Simulation summary

Crystal & Symmetry & System & Method & Result & expt. \\
\hline
ordered Zr$_{0.5}$Hf$_{0.5}$O$_2$ & No. 115 & - & r2SCANh & computed E$_g$ (direct) 5.752 eV & - \\
Al2 B1 In1 N4 & No. 25 & - & GGA-PBE & volume 11 Å3/atom & - \\
thortveitite-type Mn2P2O7 & C2/m & +1% biaxial strain in the (100) plane & r²SCAN & magnetic moment per atom 0.9 μB per atom & - \\
ordered In$_{0.75}$Ga$_{0.25}$P & No. 215 & - & GGA-PBEsol & computed electronic band gap 0.5 eV & In0.75Ga0.25P (P63mc): band gap 1.6 eV (nanostructure, 10 K, photoluminescence assigned to band-to-band emission) \\